Computed values

At the DFT-PBEsol level, Mg3ZnS3Te in Pm shows a θ_D from elastic constants of 274.9 K and a hole effective mass (harmonic mean over directions) of 0.376 m₀.
At the PET-OMat-S (machine-learned potential) level, YCuMo2O8 in P-1, no. 2 shows a θ_D from elastic constants of 411.4 K.
At the DFT-PBEsol level, GaNbO4 in I41md, no. 109 shows a θ_D from elastic constants of 581.0 K.
According to DFT-PBEsol, K2MgZrS4 in P2/m, no. 10 has a θ_D from elastic constants of 371.9 K.
At the DFT-PBEsol level, TiRh2Sn in I4/mmm shows a θ_D from elastic constants of 377.8 K.
At the DFT (r2SCAN) level, chalcopyrite AgGaS2 in I-42d (remark: doubtful) shows a θ_D from elastic constants of 251.8 K. As measured, it has a Debye temperature of 255 K.
At the DFT-PBEsol level, WTi2VC4 in C2/m shows a θ_D from elastic constants of 808.9 K.
According to DFT-PBEsol, In3GaP3Sb in Amm2 has a θ_D from elastic constants of 281.1 K.
According to MACE-MPA-0 (machine-learned potential), Ni6TiSiGe3 in P-6m2 has a θ_D from elastic constants of 400.9 K.
According to DFT-PBEsol, Ti2NbAl9 in Immm, no. 71 has a θ_D from elastic constants of 663.8 K.
According to hybrid DFT (HSE06), BaSrCa2Sb2O in Imm2, no. 44 has a θ_D from elastic constants of 250.2 K.
According to PET-OMAD-S (machine-learned potential), SbIn3S6 in P21/m, no. 11 has a θ_D from elastic constants of 226.8 K.
At the DFT-PBEsol level, ScPb2 in P21/m, no. 11 shows a θ_D from elastic constants of 189.6 K.
At the MACE-MPA-0 (machine-learned potential) level, Fe5Ga in C2/m shows a θ_D from elastic constants of 454.3 K.
According to SG4, ordered Mo0.75W0.25 in Fm-3m, no. 225 has a θ_D from elastic constants of 434.9 K.
At the hybrid DFT (HSE06) level, Cs3TlGa2O6 in C2/m, no. 12 shows a θ_D from elastic constants of 267.8 K.
At the DFT-PBEsol level, TaRuCo2 in I4/mmm shows a θ_D from elastic constants of 472.8 K.
At the DFT-PBEsol level, Cs4HgP2 in R-3m, no. 166 shows a θ_D from elastic constants of 115.3 K.
At the DFT-PBEsol level, CdHg5Se6 in P31m shows a θ_D from elastic constants of 148.0 K.
At the DFT-PBEsol level, Ta6WC7 in C2/m shows a θ_D from elastic constants of 576.3 K.
According to MACE-MPA-0 (machine-learned potential), Ca4Sn2S3O5 in Pm, no. 6 has a θ_D from elastic constants of 395.2 K.
At the PET-MAD-S 1.6 (machine-learned potential) level, Cu2HgSiSe2Te2 in Fmm2, no. 42 shows a θ_D from elastic constants of 217.1 K.
At the PET-MAD-S 1.6 (machine-learned potential) level, Pb2HgSnSe4 in P2/m shows a θ_D from elastic constants of 172.0 K.
At the DFT-PBEsol level, LaYMg6 in P4/mmm shows a θ_D from elastic constants of 332.1 K.